Computed values

ordered CdTe0.75Se0.25 [P63mc, no. 186]; PET-MAD-S 1.6+D3(BJ) (machine-learned potential); formation energy: -0.6 eV/atom
rutile NiF2 [P42/mnm], O substituting for F, under -0.8% of biaxial strain in the (001) plane, 1 in 16; r2SCAN+rVV10; net spin moment of the cell: 1 μB; largest spin moment on one atom: 1.774 μB
Rh2ThSi2 [I4/mmm, no. 139], (100) surface plane, film thickness 8.1 Å; r2SCAN+SOC (remark: doubtful: it includes the strain energy of another functional's geometry); surface energy: 1.9 J/m2
zincblende CdSe [F-43m, no. 216], (110) surface plane, film thickness 10.7 Å; HSE06 hybrid DFT; calculated band gap: 2.2 eV; vs lab value: bulk CdSe (sphalerite, F-43m): band gap = 1.7 eV (300 K, direct)
ordered In0.75Al0.25Sb0.625As0.375 [C2, no. 5]; AM05; volume: 31 Å³/atom
C [R-3m]; DFT-LDA; volume: 9 Å³/atom; vs lab value: C (Fd-3m): volume = 5.67 Å³/atom (323 K, diffraction)
LiCuAl10O16 [P2/m]; r2SCAN meta-GGA; calculated gap between filled and empty levels: 1.069 eV
AlCoAg [I4mm, no. 107], (100) surface plane, film thickness 7.2 Å; r2SCAN meta-GGA; density of states within about 0.2 eV of the Fermi level: 0.808 states/eV per atom